Simulation summary

Within MS0, C9H9ClO3 (space group P21) (at 2 GPa) is found to have a direction-averaged hole mass m<sub>h</sub> (harmonic mean) of 2.056 mₑ.
Within MACE-MPA-0+D3(BJ) (machine-learned potential), C<sub>2</sub>N<sub>2</sub>Te (space group Cmce) (at 3 GPa) is found to have a V/N of 19.0 Å^3/atom.
Within SevenNet-0 (machine-learned potential), rhombohedral perovskite LaNiO<sub>3</sub> (under uniaxial strain of +1.2% in the [1-100] direction) is found to have a V/N of 11.8 Å^3/atom. Experimentally, unstrained LaNiO3 (R-3c) has a volume of 11.30 Å³/atom (diffraction).
A15 V<sub>3</sub>Pd (space group Pm-3n) (under uniaxial strain of +1.5% in the [111] direction) was studied in DFT-PBEsol, where its computed E<sub>gap</sub> equals 0.00 eV. In experiments on unstrained V3Pd (A15, Pm-3n), the band gap is 0 eV (a metal, no gap).
Within PBEsol+DMFT, LaFeSi (space group P4/nmm) is found to have a maximum PM-phase persistent d-shell moment of 0.280 μ_B, a largest instantaneous d-electron local moment of 1.724 μ_B and a mass enhancement m*/m of 1.234.
Within DFT-PBEsol, Ca4Bi4O8IBr3 (space group Cm) is found to have a direction-averaged hole mass m<sub>h</sub> (harmonic mean) of 1.786 mₑ.
ordered Sn<sub>0.2</sub>Ge<sub>0.8</sub>Se (space group C2/m) (under uniaxial strain of -1% in the [100] direction) was studied in DFT-PBEsol, where its energy difference ΔE with respect to the unstrained lattice equals 0.556 meV atom⁻¹ and its uniaxial stress σ (positive in tension) equals -0.747 GPa.
Rb<sub>2</sub>SrF<sub>2</sub>I<sub>2</sub> (space group I4/mmm) (fixed Rb<sub>2</sub>CaF<sub>2</sub>I<sub>2</sub> cell) was studied in OFR2, where its electron band mass equals 0.35 mₑ.
Within hybrid DFT (HSE06), WAu<sub>4</sub> (space group I4/m) (remark: doubtful: the average over energy may be far from the value at the Fermi level itself, and can even change the other way) is found to have a DOS within ~0.2 eV of E<sub>F</sub> of 0.674 states/eV per atom.
ordered Ga<sub>0.375</sub>Al<sub>0.625</sub>Sb<sub>0.875</sub>As<sub>0.125</sub> (space group R3m) was studied in PBEsol+D3(BJ), where its computed E<sub>gap</sub> equals 0.20 eV.
CoIr<sub>5</sub>Si<sub>3</sub> (space group I-4m2) was studied in HSE12s, where its DOS within ~0.2 eV of E<sub>F</sub> equals 0.336 states/eV per atom.
Cd<sub>2</sub>HgS<sub>2</sub>Te (space group I-4m2) was studied in hybrid DFT (HSE06) (remark: doubtful: it includes the strain energy of another functional's geometry), where its ΔE<sub>f</sub> equals -0.48 eV/atom.
Within DFT (r2SCAN), CuInOTe (space group P4/nmm) is found to have a V/N of 18.4 Å^3/atom.
Ni3GaVSe8 (space group R3m) was studied in DFT (r2SCAN), where its DOS within ~0.4 eV of E<sub>F</sub> equals 0.524 states/eV per atom.
TiW<sub>3</sub>S<sub>4</sub>Se<sub>4</sub> (space group P3m1) was studied in GFN1-xTB (tight binding) (remark: doubtful: it relaxed to a cell whose proportions differ from the given one's by over 8%), where its V/N equals 17.8 Å^3/atom.
Hf2Mn2N (space group Cmmm) was studied in DFT (r2SCAN), where its calculated density equals 10.78 g/cc, its avg. NN distance r<sub>NN</sub> equals 2.095 Å, its a equals 6.724 Å, its lattice constant b equals 7.002 Å, its cell parameter along the c axis equals 3.148 Å and its Mn-site bond distance averaged over the first neighbor shell equals 2.006 Å.
Within HSEsol, C<sub>10</sub>H<sub>8</sub>Cl<sub>2</sub>CuI<sub>2</sub>N<sub>2</sub> (space group P-1) (under uniaxial strain of +1% in the [100] direction) is found to have a computed E<sub>gap</sub> of 2.87 eV.
Ba<sub>2</sub>Pd<sub>6</sub>GaAs (space group R-3m) (under uniaxial strain of -1.5% in the [0001] direction) was studied in MACE-MPA-0 (machine-learned potential), where its V/N equals 22.6 Å^3/atom.
Within DFT-PBEsol, Ti<sub>6</sub>CrSb<sub>2</sub> (space group Amm2) (under uniaxial strain of -2% in the [001] direction) is found to have an a of 3.396 Å, a lattice constant b of 12.74 Å, a cell parameter along the c axis of 7.112 Å, a calculated density of 6.292 g/cc, an avg. NN distance r<sub>NN</sub> of 2.615 Å and a minimum first-shell coordination distance d<sub>min</sub> of Sb of 2.796 Å.
In<sub>4</sub>GaAlSb<sub>6</sub> (space group Cm) was studied in DFT (r2SCAN), where its computed E<sub>gap</sub> equals 0.23 eV.
Within TPSS, Zr<sub>2</sub>Hf<sub>2</sub>C<sub>3</sub>N (space group R-3m) (fixed Zr<sub>2</sub>Ti<sub>2</sub>C<sub>3</sub>N cell) is found to have a computed E<sub>gap</sub> of 0.00 eV.
Ni<sub>7</sub>Ag<sub>4</sub> (space group C2/m) was studied in EAM (force field) (remark: without LO-TO splitting), where its highest optical phonon frequency at Γ equals 261 cm-1.
Within DFT-PBEsol, Ba<sub>2</sub>CaUO<sub>6</sub> (space group Fm-3m) is found to have a direction-averaged hole mass m<sub>h</sub> (harmonic mean) of 1.776 mₑ, a VRH shear modulus G of 52.04 GPa, an E<sub>VRH</sub> of 134.1 GPa, a single-crystal elastic constant C11 of 191.3 GPa and a single-crystal elastic constant C12 of 62.93 GPa.
Lu<sub>2</sub>MnIr<sub>4</sub>As<sub>3</sub> (space group P-4m2) was studied in hybrid DFT (HSE06) (remark: not the ground state), where its magnetic moment equals 0.38 μ_B/atom.
NbMoB<sub>2</sub> (space group Amm2) was studied in M06-SX, where its DOS within ~0.2 eV of E<sub>F</sub> equals 0.279 states/eV per atom and its Fermi velocity averaged over the Fermi surface equals 7.733 10⁵ m/s.
Ni<sub>3</sub>Au<sub>3</sub>Sn<sub>2</sub> (space group Pm) ((001) biaxial strain, ε = +0.8%) was studied in DFT (r2SCAN), where its DOS within ~0.2 eV of E<sub>F</sub> equals 0.500 states/eV per atom, its energy difference ΔE with respect to the unstrained lattice equals 0.297 meV atom⁻¹ and its average in-plane stress (tensile positive) equals 0.392 GPa.
Within DFT-PBEsol, Co<sub>7</sub>Ni<sub>2</sub>Cu (space group P3m1) (at 8 GPa) is found to have an a of 2.429 Å, a cell parameter along the c axis of 19.78 Å, a calculated density of 9.748 g/cc, an avg. NN distance r<sub>NN</sub> of 2.397 Å, a minimum first-shell coordination distance d<sub>min</sub> of Cu of 2.429 Å and a longest Cu–X distance (X = first-shell neighbor) of 2.496 Å.
Within rVV10, C8H7ClO2Ru (space group P-1) is found to have a K<sub>0</sub> of 11 GPa.
Ba<sub>2</sub>Sr<sub>4</sub>N<sub>3</sub>H<sub>3</sub> (space group C2/m) ((010) biaxial strain, ε = +0.5%) was studied in HSE03, where its computed E<sub>gap</sub> equals 2.42 eV.
Within GLLB-SC, SrPbH<sub>2</sub>O<sub>2</sub>ClBr (space group P3m1) (under uniaxial strain of +0.8% in the [11-20] direction) is found to have an electron band mass of 0.61 mₑ.
Within DFT (r2SCAN), Ti<sub>3</sub>SiB (space group Cmcm) is found to have a longest B–X distance (X = first-shell neighbor) of 2.208 Å.
Pd3CuSn2Sb6 (space group R-3) was studied in DFT (r2SCAN), where its DOS within ~0.4 eV of E<sub>F</sub> equals 0.464 states/eV per atom.